DFT results

Calculations on VPt₄SSe₉ (#156) with r2SCAN+D3(BJ) yield a unit cell dimension a of 3.687 Å and a unit-cell edge length c of 26.31 Å.

Calculations on a (001) slab of CdHfF₆ (approximately 8 Å thick) with LDA yield an ionisation energy of 10.20 eV.

With SevenNet-l3i5 (machine-learned potential), we obtain for a neutral yttrium-site vacancy (V_Y) (site 1 of 2) in CaY₃Si₈ (#115) (24-site supercell, all Δμ = 0 relative to the elemental phases) (remark: doubtful: it relaxed to a cell whose proportions differ from the given one's by over 8%) an E_form of 2.96 eV.

Calculations on a neutral silver-site vacancy (V_Ag) (site 5 of 6) in γ-brass Ag₉In₄ (Ag-rich limit, 52-atom supercell) with r2SCAN+D4 (remark: doubtful) yield an E_form of 0.55 eV.

With v2-sregTM, we obtain for AuAg₄In₇ (#38) an electronic density of states near the Fermi level (within about 0.4 eV) of 0.378 states/eV per atom.

With r2SCAN+rVV10, we obtain for Hf₂N₂O (#11) a cell volume per atom of 12.3 Å3/atom.

Calculations on the neutral cadmium self-interstitial (Cdᵢ) in ordered Cd₀.₆₂₅Hg₀.₂₅Zn₀.₁₂₅S (#1) (32-site supercell, all Δμ = 0 relative to the elemental phases) with GGA-PBEsol yield an E_form of 0.88 eV.

Calculations on HfZr₃WC₅ (#160) with HISS (remark: doubtful: the cells may differ in a second way, such as a distortion that only some of them made, so their differences needn't come from the stated change) yield an electronic density of states near the Fermi level (within about 0.4 eV) of 0.150 states/eV per atom.

Calculations on the (11-20) surface of Co5Pd3 (P3m1) (3.9 Å film) with HISS (remark: doubtful: the run may have ended in a false, metastable or unconverged electronic or spin state) yield an electronic density of states near the Fermi level (within about 0.2 eV) of 0.206 states/eV per atom, a spin polarization ratio near the Fermi energy of 30.19 % and a largest single-site spin moment (m_max) of 2.340 μB.

With HSE, we obtain for the (100) surface of Nb2Co2In (P4/mbm) (3.5 Å film) a calculated E_g of 0.00 eV.

Calculations on ordered PbS₀.₅Se₀.₅ (#141) with LDA (remark: doubtful: it includes the strain energy of another functional's geometry) yield a ΔE_f of -0.53 eV per atom.

Calculations on ordered AlP₀.₅Sb₀.₅ (112̄0) (#160) (d_slab = 4.1 Å) with GGA-PBEsol yield an ionisation energy of 5.54 eV.

Calculations on chromium antimony trisulfide (#62) with GGA-PBEsol yield a calculated largest energy gap near the Fermi level of 0.302 eV and a calculated E_LUMO − E_HOMO of 0.302 eV. Experimentally, it has a band gap of 0.9 eV (resistivity against temperature).

Calculations on Sr₂LaTe₃ (#164) with GGA-PBEsol yield an elastic modulus C33 of 63.32 GPa, an elastic modulus C44 of 37.49 GPa, a ν (Hill average) of 0.265, a longitudinal sound speed in the polycrystalline material of 3.668 km/s, an aggregate shear-wave velocity V_S of 2.074 km/s and a Debye temperature from elastic wave velocities of 210.8 K.

Calculations on neutral interstitial boron (Bᵢ) in Au₅Cu₃Sn₈ (#164) (48 atoms per supercell) with HSE yield an electronic density of states near the Fermi level (within about 0.4 eV) of 0.313 states/eV per atom.

Calculations on HfCrRuAl (F-43m) with r2SCAN+SOC yield a magnetization M of 0.75 μ_B/atom.